| Formula | Space group | Functional | Remark | Result | experiment |
|---|---|---|---|---|---|
| Nb<sub>8</sub>Ge | Fmmm | r2SCAN | the crystal is unstable | −ΔE<sub>rxn</sub> for H<sub>2</sub> uptake 1.59 eV per molecule | - |
| NiPd<sub>2</sub>Zn | P4/mmm | r2SCAN | - | G-modulus 54 GPa; modulus of elasticity in tension 148 GPa | - |
| Sc<sub>2</sub>Br<sub>3</sub> | C2/m | r2SCAN | - | density 3.70 g/cm^3; decomposition energy ΔE<sub>d</sub> (compound minus competing phases) -22 meV atom⁻¹; crystal binding energy relative to isolated atoms 4.04 eV per atom | - |
| IrMoO5 | I4/mmm | r2SCAN+rVV10 | - | volume per atom 13.6 Å3/atom | - |
| AuGeN | P63cm | r2SCAN | - | formation energy 0.09 eV per atom | - |
| Ag<sub>2</sub>Zn<sub>2</sub>O<sub>5</sub> | P1 | r2SCAN | - | formation energy -0.74 eV per atom | - |
| TaO<sub>2</sub> | Fm-3m | r2SCAN | - | calculated E<sub>g</sub> 0.00 eV | TaO2 (P42/mnm): band gap = 0.3 eV (film, spectroscopic ellipsometry) |
| Cs<sub>2</sub>BaTiS<sub>5</sub> | P2<sub>1</sub> | rev-vdW-DF2 | - | volume per atom 28.4 Å3/atom | - |
| SnIr2O7 | Immm | r2SCAN+rVV10 | - | volume per atom 12.1 Å3/atom | - |
| SrRuO<sub>3</sub>(O<sub>2</sub>) | C2/m | r2SCAN | - | net spin moment 0.00 μB per atom | - |
| MnAl<sub>2</sub> | Immm | r2SCAN | - | density 4.24 g/cm^3; decomposition energy ΔE<sub>d</sub> (compound minus competing phases) 28 meV atom⁻¹; crystal binding energy relative to isolated atoms 3.71 eV per atom; Fermi-level density of states 0.46 per eV per atom | - |
| Mn<sub>3</sub>CuPo<sub>4</sub> | P4/nmm | r2SCAN | - | μ_0M (r2SCAN) 0.00 T | - |